Calculated properties

With LDA, we obtain for a (110)-oriented surface of B2 CoFe (7.9 Å film) a work function of 4.97 eV.
With PBE, we obtain for tetragonal Fe<sub>2</sub>CoNi (space group P4/mmm, no. 123) a volume of 11.3 Å³/atom.
Calculations on a (110)-oriented surface of fcc Ni (11.2 Å film) with PBEsol yield a computed band gap of 0.00 eV. Measurements on bulk Ni (Fm-3m) find a band gap of 0 eV (a metal, no gap).
Calculations on D03-ordered Fe<sub>3</sub>Co with MEAM (force field) yield a volume of 11.6 Å³/atom.